First-principles data

TiO2 in P3221 by PBE -> cell volume per atom 17 Å³ per atom [observed: TiO2 (P42/mnm): volume = 10.39 Å³/atom (300 K, diffraction)]